DFT results

Within r2SCAN, WAl<sub>5</sub> (R-3c, No. 167) is found to have a theoretical band gap of 0.00 eV.
Within HSE06, CsPdSe<sub>2</sub> (C2/m, No. 12) is found to have a theoretical band gap of 1.73 eV.
LuZn<sub>2</sub>SbO<sub>6</sub> (R3, No. 146) was studied in r2SCAN, where its theoretical band gap equals 2.96 eV.
Within r2SCAN, AgTaSiO<sub>5</sub> (Cc, No. 9) is found to have a theoretical band gap of 2.97 eV.
Within DD-r²SCANH with spin-orbit coupling, ordered Ga<sub>0.2</sub>Al<sub>0.8</sub>As (Imm2, No. 44) is found to have a theoretical band gap of 2.19 eV.
germanium(II) telluride (GeTe) (Pmn2<sub>1</sub>, No. 31) (start: r²SCAN) was studied in GW (G0W0 from r²SCAN), where its theoretical band gap equals 0.58 eV. Experimentally, GeTe (amorphous) has an optical gap of 0.7 eV (298 K, Tauc gap).
Within HSE06, sodium tetraiodoindate (NaInI<sub>4</sub>) (Pmn2<sub>1</sub>, No. 31) is found to have a theoretical band gap of 3.16 eV.
Within HSE06, GeAsSe (R-3m) is found to have a theoretical band gap of 0.00 eV.
Within HSE06, Cs2Sn2S5 (P-43m) is found to have a theoretical band gap of 3.14 eV.
Within r²SCAN+rVV10, K<sub>2</sub>ZnSn<sub>2</sub>Se<sub>6</sub> (P4/ncc, No. 130) is found to have a theoretical band gap of 1.88 eV. When K2ZnSn2Se6 (tetragonal) is measured, the band gap is 1.71 eV.
WPO4N (Pmc21) was studied in r2SCAN, where its theoretical band gap equals 1.71 eV.
c-sodium tetraselenophosphate was studied in GW (G0W0 from r²SCAN), where its theoretical band gap equals 2.83 eV.
Within PBE, KCu2S2 (C2/m) is found to have a theoretical band gap of 0.00 eV.
Within DD-r²SCANH with spin-orbit coupling, BaMgS<sub>2</sub> (Cmc2<sub>1</sub>, No. 36) is found to have a theoretical band gap of 4.11 eV.
Within r2SCAN, thallium tetrafluoroaluminate (TlAlF<sub>4</sub>) (P4/mmm, No. 123) is found to have a theoretical band gap of 4.77 eV.
Within r2SCAN, MgNi2Be2 (I4/mmm) is found to have a theoretical band gap of 0.00 eV.
BaCu<sub>3</sub>Te<sub>3</sub> (P4/nmm, No. 129) was studied in r2SCAN, where its theoretical band gap equals 0.00 eV.
Within HSE06, cobalt sulfoantimonide (CoSbS) (P2<sub>1</sub>3, No. 198) is found to have a theoretical band gap of 1.40 eV. Measurements on CoSbS (Pbca) find a band gap of 0.69 eV (polycrystal, Arrhenius slope of the intrinsic resistivity above 700 K).
Sc<sub>2</sub>AlN (P6<sub>3</sub>/mmc, No. 194) was studied in r2SCAN, where its theoretical band gap equals 0.00 eV.
Within r2SCAN, LiPdZn2 (Fm-3m) is found to have a theoretical band gap of 0.00 eV.
In<sub>2</sub>ZrCl<sub>6</sub> (Fm-3m, No. 225) was studied in rev-vdW-DF2, where its theoretical band gap equals 2.83 eV.
WMoSe2S2 (P-6m2) was studied in HSE06+D3, where its theoretical band gap equals 0.95 eV. In experiments on WMoSe2S2 (alloy, P63/mmc), the optical gap is 1.74 eV (nanostructure, UV-Vis absorbance).
Cs<sub>5</sub>GeP<sub>3</sub> (P-62m, No. 189) was studied in HSE06, where its theoretical band gap equals 0.68 eV.
Within HSE06, Cs<sub>2</sub>MgBeCl<sub>6</sub> (Fm-3m, No. 225) is found to have a theoretical band gap of 4.50 eV.
Within HSE06+D3, cadmium dichloride (CdCl<sub>2</sub>) (R-3m, No. 166) is found to have a theoretical band gap of 4.92 eV. In the lab, CdCl2 (R-3m) shows a band gap of 6.4 eV (single crystal, near-normal-incidence reflectance).
Within r²SCAN+rVV10, Li<sub>4</sub>S (I4<sub>1</sub>/amd, No. 141) is found to have a theoretical band gap of 0.00 eV.
Within HSE06, BaCrF<sub>8</sub> (P-1, No. 2) is found to have a theoretical band gap of 0.40 eV.
beryllium imide (BeNH) (P6/m, No. 175) was studied in HSE06, where its theoretical band gap equals 3.91 eV.
Within r2SCAN, LiTlSb (F-43m, No. 216) is found to have a theoretical band gap of 0.00 eV.
Within DD-r²SCANH with spin-orbit coupling, RaBaSn2O6 (Fm-3m) is found to have a theoretical band gap of 3.23 eV.
Na<sub>3</sub>Hg<sub>6</sub>Sn<sub>4</sub>F<sub>23</sub> (C2, No. 5) was studied in HSE06, where its theoretical band gap equals 3.17 eV.
CsPdTlAs2 (Cmcm) was studied in HSE06, where its theoretical band gap equals 0.84 eV.